With an estimate of Ce³⁺'s light (r2SCAN+U ΔSCF and a learned potential's force constants, scaled to measurement), we obtain for LaP$_3$O$_9$ (C222$_1$, orthorhombic) an estimated Ce³⁺ 5d→4f emission energy of 4.15 eV.

Calculations on Ca$_5$ZnO$_6$ (C2/m, monoclinic) with an estimate of Ce³⁺'s light (r2SCAN+U ΔSCF and a learned potential's force constants, scaled to measurement) yield an estimated Ce³⁺ 5d→4f emission energy of 2.23 eV.

Calculations on BaB4O7 (Pnma) with an estimate of Ce³⁺'s light (r2SCAN+U ΔSCF and a learned potential's force constants, scaled to measurement) yield an estimated Ce³⁺ 5d→4f emission energy of 3.97 eV.

Calculations on olivine-type Ca$_2$SiS$_4$ with an estimate of Ce³⁺'s light (r2SCAN+U ΔSCF and a learned potential's force constants, scaled to measurement) yield an estimated Ce³⁺ 5d→4f emission energy of 2.32 eV.

With an estimate of Ce³⁺'s light (PBEsol ΔSCF and a learned potential's force constants, scaled to measurement), we obtain for Gd(SO$_4$)F (P2$_1$/c, monoclinic) an estimated Ce³⁺ 5d→4f emission energy of 4.28 eV.

With an estimate of Ce³⁺'s light (PBEsol ΔSCF and a learned potential's force constants, scaled to measurement), we obtain for NaGdS$_2$ (R$\bar{3}$m, rhombohedral) an estimated Ce³⁺ 5d→4f emission energy of 2.35 eV.

With an estimate of Ce³⁺'s light (r2SCAN+U ΔSCF and a learned potential's force constants, scaled to measurement), we obtain for Cs$_3$Sr$_2$H$_7$ (I4/mmm, tetragonal) an estimated Ce³⁺ 5d→4f emission energy of 2.10 eV.

Calculations on YSeBr (Pmmn) with an estimate of Ce³⁺'s light (r2SCAN+U ΔSCF and a learned potential's force constants, scaled to measurement) yield an estimated Ce³⁺ 5d→4f emission energy of 2.72 eV.

Calculations on Ba6Y2Ga4O15 (P2/c) with an estimate of Ce³⁺'s light (r2SCAN+U ΔSCF and a learned potential's force constants, scaled to measurement) yield an estimated Ce³⁺ 5d→4f emission energy of 2.59 eV.

Calculations on CaZnF$_4$ (I4$_1$/a, tetragonal) with an estimate of Ce³⁺'s light (r2SCAN+U ΔSCF and a learned potential's force constants, scaled to measurement) yield an estimated Ce³⁺ 5d→4f emission energy of 4.00 eV.

Calculations on Ca$_{10}$Si$_3$O$_{12}$(SO$_4$)$_3$F$_2$ (P$\bar{6}$, hexagonal) with an estimate of Ce³⁺'s light (r2SCAN+U ΔSCF and a learned potential's force constants, scaled to measurement) yield an estimated Ce³⁺ 5d→4f emission energy of 2.92 eV.

With an estimate of Ce³⁺'s light (PBEsol ΔSCF and a learned potential's force constants, scaled to measurement), we obtain for Sr$_2$TeF$_2$ (I4/mmm, tetragonal) an estimated Ce³⁺ 5d→4f emission energy of 2.86 eV.